crystal & symmetry & system & method & remark & result & experimental value \\
\hline
AgGaO$_8$Se$_2$ & #12 & ε = +3.6% along [001], all other strain components zero & HLE17 & - & theoretical E$_g$^dir 2.775 eV & - \\
CeFSe & #194 & - & GGA-PBEsol & doubtful & DOS within ~0.2 eV of E$_F$ 3.732 states/eV per atom & - \\
HfS$_3$TeV & #156 & - & r²SCAN+rVV10 & - & DOS within ~0.2 eV of E$_F$ 0.399 states/eV per atom; degree of spin polarisation around E$_F$ 75.99 %; largest single-site spin moment (m$_{max}$) 1.531 μ_B & - \\
NpS & Fm-3m & - & r²SCAN & - & DOS within ~0.2 eV of E$_F$ 1.827 states/eV per atom; ⟨v$_F$⟩ 1.646 10⁵ m/s; degree of spin polarisation around E$_F$ 71.45 %; largest single-site spin moment (m$_{max}$) 3.636 μ_B & ordered moment = 0.9 μB (for Np) \\
HfNbSe2Te2 & P3m1 & - & r²SCAN+rVV10 & - & atomic volume 26.2 Å^3/atom & - \\
silver tetracyanoborate & #215 & at 3 GPa & WC & - & atomic volume 17.5 Å^3/atom & - \\
C$_4$H$_6$O$_2$S$_2$ & #2 & - & GGA-PBEsol & doubtful & hole effective mass (harmonic mean over directions) 6.022 m₀ & - \\
MnRuSe$_2$ & #115 & - & r²SCAN+rVV10 & doubtful & total magnetic moment per atom 0.51 μB per atom & - \\
PdTa$_6$W & #139 & - & HSE & - & atomic volume 17.3 Å^3/atom & - \\
In$_4$O$_9$Y$_2$ & #8 & - & r²SCAN & - & atomic volume 12.8 Å^3/atom & - \\
AgCuF$_2$S$_2$Sr$_2$ & #115 & - & r²SCAN & - & strong optical absorption onset E$_{onset}$ at 10 μm⁻¹ 3.604 eV; optical reflectance for 589 nm light 17.59 %; index of refraction at 589 nm 2.438; extinction coefficient at 589 nm 0.112; index of refraction at 193 nm 2.029; extinction coefficient at 193 nm 1.221 & - \\
Cu4AsN7 & R3 & - & GGA-PBEsol & - & DOS within ~0.4 eV of E$_F$ 0.286 states/eV per atom & - \\
C$_2$N$_2$NiSSe & #8 & two-up, one-down spin sequence & mTASK & - & largest single-site spin moment (m$_{max}$) 1.535 μ_B & - \\
Au$_3$Ta & #59 & - & r²SCAN & - & DOS within ~0.4 eV of E$_F$ 0.369 states/eV per atom & - \\
lithium metatantalate & #227 & - & GGA-PBEsol & - & atomic volume 13.7 Å^3/atom & LiTaO3 (R3c): volume = 10.56 Å³/atom (diffraction) \\
perovskite bismuth indate & #33 & +1.5% equibiaxial strain in (100) & HSE & - & strong optical absorption onset E$_{onset}$ at 10 μm⁻¹ 4.330 eV; optical reflectance for 589 nm light 15.65 %; index of refraction at 589 nm 2.309; extinction coefficient at 589 nm 0.000; index of refraction at 193 nm 2.199; extinction coefficient at 193 nm 1.395 & - \\
Co3Ni2 & P4/mmm & - & r²SCAN & - & total magnetic moment per atom 1.41 μB per atom & Co0.6Ni0.4 (alloy, Fm-3m): saturation moment per atom = 1.33 μB \\
CH4P2Te & P21212 & at 0.5 GPa & BEEF-vdW & - & atomic volume 19.4 Å^3/atom & - \\
iron monoboride & #63 & [010] axis strained uniaxially by +1.5% & TPSS & - & theoretical bandgap energy 0.00 eV & unstrained FeB (Pnma): band gap = 0 eV (a metal, no gap) \\
Ba$_5$Si & #123 & - & r²SCAN & - & E$_{form}$ -0.08 eV per atom & - \\
FePd2Ni & P2/m & at 8 GPa & DFT-LDA & - & DOS within ~0.2 eV of E$_F$ 1.003 states/eV per atom; ⟨v$_F$⟩ 2.961 10⁵ m/s; degree of spin polarisation around E$_F$ -68.00 %; largest single-site spin moment (m$_{max}$) 2.914 μ_B & - \\
CeCrRu & #74 & - & PET-OMat-S (machine-learned potential) & not the ground state & atomic volume 17.2 Å^3/atom & - \\
BaAl2ZrO6 & P21/c & at 5 GPa & vdW-DF-C09 & doubtful & conduction-band effective mass 0.85 m₀ & - \\
I$_4$Na$_2$Pb & #74 & - & BEEF-vdW & - & E$_{form}$ -1.17 eV per atom & - \\